DFT results

According to r2SCAN, Sc3AlN4 (space group R-3m) has an elastic tensor component C13 of 93.12 GPa, an elastic tensor component C33 of 491.8 GPa, an elastic tensor component C44 of 150.3 GPa, a Hill-averaged Poisson ratio of 0.213, an aggregate compressional wave velocity VP of 10.10 km/s and a polycrystalline shear wave velocity of 6.098 km/s.
At the PBE level, LaScAl2O6 (space group P-3m1) shows an elastic tensor component C13 of 144.2 GPa, an elastic tensor component C33 of 262.9 GPa and an elastic tensor component C44 of 115.6 GPa.
Experiment gives CdS (P63mc) a C13 of 47.9 GPa (hexagonal, single crystal, 293 K, ultrasonic), a C33 of 91.83 GPa (hexagonal, single crystal, 298 K), a C44 of 15.04 GPa (wurtzite), a Poisson's ratio of 0.38, a longitudinal speed of sound of 4500 m/s (hexagonal, point group 6mm, single crystal, extensional mode) and a transverse speed of sound of 1.79 km/s. At the PBE level, wurtzite cadmium(II) sulfide (space group P63mc) shows an elastic tensor component C13 of 37.94 GPa, an elastic tensor component C33 of 87.41 GPa, an elastic tensor component C44 of 15.18 GPa, a Hill-averaged Poisson ratio of 0.355, an aggregate compressional wave velocity VP of 4.089 km/s and a polycrystalline shear wave velocity of 1.941 km/s.
At the PBE level, YSc2GaN4 (space group R3m) shows an elastic tensor component C13 of 86.98 GPa, an elastic tensor component C33 of 375.2 GPa, an elastic tensor component C44 of 80.37 GPa, a Hill-averaged Poisson ratio of 0.297, an aggregate compressional wave velocity VP of 7.488 km/s and a polycrystalline shear wave velocity of 4.024 km/s.
According to PBE, Ga3PAs2 (space group P3m1) has an elastic tensor component C13 of 30.47 GPa, an elastic tensor component C33 of 142.2 GPa, an elastic tensor component C44 of 39.07 GPa, a Hill-averaged Poisson ratio of 0.232, an empirically estimated Vickers hardness of 6.632 GPa and an aggregate compressional wave velocity VP of 5.147 km/s.
At the PBEsol level, InGaAlP3 (space group P3m1) shows an elastic tensor component C13 of 41.81 GPa, an elastic tensor component C33 of 154.3 GPa, an elastic tensor component C44 of 36.38 GPa, a Hill-averaged Poisson ratio of 0.273, an empirically estimated Vickers hardness of 6.301 GPa and an aggregate compressional wave velocity VP of 5.892 km/s.
According to LDA, RbBiF4 (space group R-3m) has an elastic tensor component C13 of 40.71 GPa, an elastic tensor component C33 of 78.35 GPa, an elastic tensor component C44 of 21.96 GPa, a Hill-averaged Poisson ratio of 0.328, an aggregate compressional wave velocity VP of 3.981 km/s and a polycrystalline shear wave velocity of 2.015 km/s.
According to PBEsol, ordered Sn0.125Si0.875 (space group P-4m2) (on the lattice of GeSi7) has an elastic tensor component C13 of 78.24 GPa, an elastic tensor component C33 of 145.7 GPa and an elastic tensor component C44 of 58.59 GPa.
According to PBE, MoSn2 (space group I4/mmm) has an elastic tensor component C13 of 69.54 GPa, an elastic tensor component C33 of 188.0 GPa, an elastic tensor component C44 of 95.28 GPa, a Hill-averaged Poisson ratio of 0.211, an aggregate compressional wave velocity VP of 4.977 km/s and a polycrystalline shear wave velocity of 3.013 km/s.
According to PBEsol, Cd3Mg3SSe5 (space group P3m1) has an elastic tensor component C13 of 37.50 GPa, an elastic tensor component C33 of 77.61 GPa, an elastic tensor component C44 of 13.18 GPa, a Hill-averaged Poisson ratio of 0.367, an aggregate compressional wave velocity VP of 4.041 km/s and a polycrystalline shear wave velocity of 1.849 km/s.
When PtSe2 (layered, P-3m1) is measured, the C33 is 31.8 GPa (film, low-frequency Raman and coherent phonon spectroscopy). At the PBE+D3(BJ) level, 1T-PtSe2 (space group P-3m1) shows an elastic tensor component C13 of 42.92 GPa, an elastic tensor component C33 of 61.72 GPa, an elastic tensor component C44 of 45.09 GPa and a Hill-averaged Poisson ratio of 0.242.
At the PBEsol level, WC-type chromium monocarbide shows an elastic tensor component C13 of 222.4 GPa, an elastic tensor component C33 of 856.3 GPa, an elastic tensor component C44 of 315.6 GPa, a direction-averaged Drude plasma frequency of 4.073 eV, an intraband plasma frequency ωp (E ∥ ab) of 3.673 eV and a c-axis unscreened plasma energy of 4.772 eV.
According to LDA, lithium indium sulfide (space group P3m1) has an elastic tensor component C13 of 23.78 GPa, an elastic tensor component C33 of 60.12 GPa and an elastic tensor component C44 of 11.32 GPa.
According to PBEsol, ordered CdS0.5Se0.5 (space group R-3m) has an elastic tensor component C13 of 58.08 GPa, an elastic tensor component C33 of 117.2 GPa, an elastic tensor component C44 of 38.44 GPa, a Hill-averaged Poisson ratio of 0.311, an aggregate compressional wave velocity VP of 4.301 km/s and a polycrystalline shear wave velocity of 2.253 km/s.
At the PBE level, GeCuPF (space group P4/mmm) shows an elastic tensor component C13 of 47.71 GPa, an elastic tensor component C33 of 290.9 GPa, an elastic tensor component C44 of 28.83 GPa, a Hill-averaged Poisson ratio of 0.261, an aggregate compressional wave velocity VP of 5.140 km/s and a polycrystalline shear wave velocity of 2.923 km/s.
According to optB88-vdW, vanadium disulfide (space group P-3m1) has an elastic tensor component C13 of 18.50 GPa, an elastic tensor component C33 of 49.65 GPa, an elastic tensor component C44 of 18.34 GPa and a Hill-averaged Poisson ratio of 0.213.
At the PBE level, zinc silicon nitride (space group P3m1) shows an elastic tensor component C13 of 76.82 GPa, an elastic tensor component C33 of 367.4 GPa, an elastic tensor component C44 of 72.17 GPa, a Hill-averaged Poisson ratio of 0.268, an aggregate compressional wave velocity VP of 7.849 km/s and a polycrystalline shear wave velocity of 4.420 km/s.
According to PBEsol, ZrWC2 (space group P-6m2) has an elastic tensor component C13 of 133.7 GPa, an elastic tensor component C33 of 722.5 GPa, an elastic tensor component C44 of 80.15 GPa, a Hill-averaged Poisson ratio of 0.294, an aggregate compressional wave velocity VP of 6.532 km/s and a polycrystalline shear wave velocity of 3.531 km/s.
According to PBEsol, TiSi3C4 (space group R3m) has an elastic tensor component C13 of 83.54 GPa, an elastic tensor component C33 of 453.9 GPa, an elastic tensor component C44 of 33.09 GPa and a Hill-averaged Poisson ratio of 0.315.
According to PBEsol, WGeSi (space group I4mm) has an elastic tensor component C13 of 101.1 GPa, an elastic tensor component C33 of 453.7 GPa, an elastic tensor component C44 of 177.1 GPa, a Hill-averaged Poisson ratio of 0.186, an aggregate compressional wave velocity VP of 6.236 km/s and a polycrystalline shear wave velocity of 3.873 km/s.
At the PBEsol level, ordered AlAs0.5Sb0.5 (space group P-4m2) shows an elastic tensor component C13 of 46.39 GPa, an elastic tensor component C33 of 91.84 GPa, an elastic tensor component C44 of 42.20 GPa, a Hill-averaged Poisson ratio of 0.272, an empirically estimated Vickers hardness of 5.010 GPa and an aggregate compressional wave velocity VP of 5.145 km/s.
At the PBE level, TaMoC2 (space group P-3m1) shows an elastic tensor component C13 of 247.6 GPa, an elastic tensor component C33 of 639.6 GPa, an elastic tensor component C44 of 217.0 GPa, a Hill-averaged Poisson ratio of 0.252, an aggregate compressional wave velocity VP of 7.164 km/s and a polycrystalline shear wave velocity of 4.126 km/s.
At the PBE level, Ga2AlPAs2 (space group P3m1) shows an elastic tensor component C13 of 31.09 GPa, an elastic tensor component C33 of 141.3 GPa and an elastic tensor component C44 of 38.25 GPa.
At the rev-vdW-DF2 level, Ca3SeTe2 (space group P-6m2) shows an elastic tensor component C13 of 22.12 GPa, an elastic tensor component C33 of 95.05 GPa and an elastic tensor component C44 of 24.26 GPa.